First-principles data

Compound	Space group	lab value	Functional	V/N [Å3/atom]
Cd2HgS3	P3m1	-	Stillinger-Weber (force field)	24.9
monoclinic ordered Cs0.5Rb0.5GeCl3	Pm, #6	-	PET-OMat-S (machine-learned potential)	36.1
monoclinic ordered InP0.5As0.5	Cm, #8	-	DFT (PBE)	28.2
orthorhombic BCo	Pnma, #62	volume = 7.86 Å³/atom (diffraction)	DFT-LDA	7.3
monoclinic AlAsGa3In2Sb5	Cm, #8	-	MACE-MPA-0+D3(BJ) (machine-learned potential)	29.6
orthorhombic BaO6SnSrTi	Pmmm, #47	-	MACE-MPA-0 (machine-learned potential)	13.4
rhombohedral ordered CdS0.5Se0.5	R-3m, #166	-	PW91	22.2
cubic ordered Al0.25Ga0.75N	P-43m, #215	-	PBE+D3	11.6